Computed values

Al2 Ga1 In1 N4 [P-42m], +0.8% (110) biaxial strain by PET-OMat-S (machine-learned potential) → mean atomic volume 12.3 A^3/atom
Cu3 Rh1 [P63/mmc] by GGA-PBEsol → resistivity ρ at 300 K 16.6 μΩ cm
Ti2CuAl3 [R-3m], +2.25% biaxial strain in the (11-20) plane, other dimensions held by EAM (force field) (remark: doubtful: it relaxed to a cell whose proportions differ from the given one's by over 8%) → lowest optical-branch frequency at the BZ center (negative for an imaginary mode) -56.90 1/cm
Au1 O3 V1 [Cm] by r²SCAN → directional harmonic mean hole mass ⟨1/m_h*⟩⁻¹ 0.882 m_0, Hill-averaged shear modulus G_H 20.70 GPa, aggregate Young's modulus Y (VRH) 56.35 GPa, Poisson's ratio ν_H in the Hill approximation 0.361, polycrystalline P-wave velocity 3.916 km s⁻¹
Re1 Si1 Ti1 [P-62m] by BEEF-vdW → E_form -0.72 eV/atom
In4P3As [Amm2] by LDA → mean atomic volume 25.6 A^3/atom
Cd3 Se5 Sn3 Te1 [P3m1] by PET-MAD-S 1.6 (machine-learned potential) → E_form -0.43 eV/atom
Bi2 Sn1 Zn1 [I-42d], uniaxially strained by +0.75% along [001] by GGA-PBEsol → theoretical band gap E_g 0.00 eV
Au2 Ga2 S1 Se3 [C2] by SevenNet-0 (machine-learned potential) → Hill-averaged shear modulus G_H 12.34 GPa, aggregate Young's modulus Y (VRH) 33.91 GPa, Poisson's ratio ν_H in the Hill approximation 0.374, polycrystalline P-wave velocity 2.987 km s⁻¹, transverse sound velocity v_t of the polycrystalline aggregate 1.340 km s⁻¹, Debye temperature Θ_D from the average sound velocity 155.5 K
Al2 In3 N3 Sb2 [R3m] by r²SCAN → crystallographic density D_x 5.757 g cm⁻³, mean NN distance 2.173 Å, unit-cell edge length a 3.449 Å, ⟨d_NN⟩ (N site, 4-fold coordination) 2.118 Å
Br2 Hf1 I4 Tl2 [C2/m] by r²SCAN → directional harmonic mean hole mass ⟨1/m_h*⟩⁻¹ 1.259 m_0
As1 In1 N1 Sb1 [R3m], at the lattice parameters of InGaNAs by vdW-DF-C09 → electronic DOS in a window of about ±0.2 eV centered on the Fermi energy 0.349 states/eV per atom
Ca1 Fe2 O3 [Immm] by r²SCAN → total magnetic moment per atom 1.33 μB per atom
Ga2 Rh2 Sn1 [P-3m1] by HSE → E_form -0.63 eV/atom
Co3 Cu1 Nb1 Ta1 [R3m] by r²SCAN → unit-cell edge length a 4.789 Å, unit-cell parameter c 11.44 Å, crystallographic density D_x 11.28 g cm⁻³, mean NN distance 2.483 Å
Ge1 In1 Sb1 Se4 [R3m] by r²SCAN (remark: doubtful: the gap is so narrow that the bands may be crossed or inverted) → theoretical E_g^dir 0.153 eV
antimony sulfide bromide [P3m1] by LDA (remark: doubtful: it includes the strain energy of another functional's geometry) → E_form -0.57 eV/atom
As2 Os3 [P-3m1] by LDA → mean atomic volume 15.2 A^3/atom
Cd3 Hg1 Se4 [R3m], at the lattice parameters of Cd3HgS4 by GGA-PBEsol → theoretical band gap E_g 0.16 eV
Ru2 Sc1 Zr1 [P4/mmm] by MACE-MPA-0 (machine-learned potential) → compression modulus 158 GPa
gallium(III) phosphate [I-4] by LDA → mean atomic volume 14.4 A^3/atom; vs expt.: GaPO4 (P3121): volume = 12.74 Å³/atom (293 K, diffraction)
Au1 Mg1 P1 [P4/nmm] by r²SCAN → crystallographic density D_x 7.838 g cm⁻³, mean NN distance 2.607 Å, unit-cell edge length a 4.069 Å, unit-cell parameter c 6.455 Å, ⟨d_NN⟩ (Au site, 12-fold coordination) 2.841 Å
Hg2 S1 Se4 Zn3 [R3m] by Stillinger-Weber (force field) → compression modulus 64 GPa
AlNbO4 [Cmmm], +1% biaxial strain in the (100) plane by HSE → theoretical band gap E_g 3.11 eV
zinc blende cadmium monoxide, at 9 GPa by optB88-vdW → mean atomic volume 15.7 A^3/atom; vs expt.: CdO (Fm-3m) at ambient pressure: volume = 12.95 Å³/atom (diffraction)
MoVS2Se2 [P3m1], at 1 GPa by r2SCAN+D3(BJ) → relative change in volume ΔV/V_0 -2.143 %
Au1 Cu2 Mg3 [P-3m1] by rSCAN → mean atomic volume 16.1 A^3/atom
BaSrFe2S6 [Fm-3m] by HSE (remark: doubtful) → E_form -0.96 eV/atom
As1 Br6 Li2 Na1 [R-3] by GAM (remark: doubtful: it includes the strain energy of another functional's geometry) → E_form -1.08 eV/atom
SrB2ZrS3O3 [P1] by MACE-MPA-0 (machine-learned potential) → mean atomic volume 16.7 A^3/atom
Co3Ag2Al [C2/m] by GGA-PBEsol → electronic DOS in a window of about ±0.2 eV centered on the Fermi energy 0.852 states/eV per atom, spin polarization P close to the Fermi level -58.99 %, Hill-averaged shear modulus G_H 53.42 GPa, aggregate Young's modulus Y (VRH) 143.8 GPa, largest on-site spin moment 1.746 Bohr magnetons, Poisson's ratio ν_H in the Hill approximation 0.346
Ni4 O8 Si1 Sn1 [F-43m], at 8 GPa by LDA+U → total magnetic moment per atom 0.57 μB per atom